Computed values

| Crystal | Symmetry | Case | experimental value | Theory | Remark | Calculated electronic band gap [eV] |
|---|---|---|---|---|---|---|
| YSc₂Pd₃ | P4/mmm | +0.8% equibiaxial strain in (001) | - | LAK | - | 0.00 |
| InGeP | P3m1 | - | - | HSE | - | 0.00 |
| TiAu₄ | Pnma | - | - | r2SCAN+SOC | - | 0.00 |
| Rb₅AgO₂Te | P4/mmm | - | - | evGW@r2SCAN | - | 3.21 |
| Hf₂S₃Te | P3m1 | - | - | rVV10 | - | 0.00 |
| CSe₂ | P4₂/mnm | pressurized to 2 GPa | - | rVV10 | - | 1.36 |
| Hf6WSi | Pm-3 | - | - | HSEsol | - | 0.00 |
| GeSi₅ | C222 | +3% equibiaxial strain in (001) | - | GW (G0W0@HSE06) | - | 0.72 |
| C₄H₄I₂CdN₂ | C2/c | - | - | HSE06+D3(BJ) | - | 2.72 |
| TiWMn | I4mm | -1% equibiaxial strain in (110) | - | GGA-PBEsol | - | 0.00 |
| VB | Pnma | - | VB (Cmcm): band gap = 0 eV (metallic, no gap) | r²SCAN | - | 0.00 |
| GaAlSe₃ | Cmc2₁ | +2% axial strain in the [001] direction | - | BEEF-vdW | doubtful: it relaxed to a cell whose proportions differ from the given one's by over 8% | 1.09 |
| SrCd2F6 | C2/m | - | - | r²SCAN | - | 4.37 |
| Sc₂Rh₄Ag₂B | I4/mmm | constrained to the Sc₂Rh₄Cu₂B lattice | - | HSE | - | 0.00 |
| Ca₂ZrSnO₆ | Pmm2 | - | - | evGW@r2SCAN | - | 5.76 |
| Sc₆WO₁₂ | R-3 | +1.2% equibiaxial strain in (0001) | - | r2SCAN+rVV10 | - | 3.66 |
| NaCl-type InTe | - | -2% axial strain in the [110] direction | unstrained InTe (I4/mcm): band gap = 0.22 eV (polycrystal, optical absorption) | HSE03 | - | 0.00 |
| Cs₄Se₂TeS₃ | Cc | ordered P1 structure with 62% unlike-atom pairs | - | LC-ωPBE | doubtful: a label or description may not fit the structure that was computed | 6.86 |
| TaWS₄ | P-6m2 | - | - | r2SCAN+D3(BJ) | - | 0.00 |
| dimorphite (As4S3) | Pnma | at 0.5 GPa | - | HSE06+D3 | - | 2.77 |
| orthorhombic TiPd martensite | - | -1% axial strain in the [001] direction | - | HSE | - | 0.00 |
| 21H-SiC | P3m1 | +3% biaxial strain in the (0001) plane | unstrained SiC (α, P63mc): band gap = 3.02 eV (indirect) | DD-RSH-CAM | - | 2.55 |
| NaAuTe₂ | C2/m | - | - | HSE | - | 0.00 |
| Y₂Cu₄As₅ | I4/mmm | -0.8% axial strain in the [110] direction | - | HISS | - | 0.00 |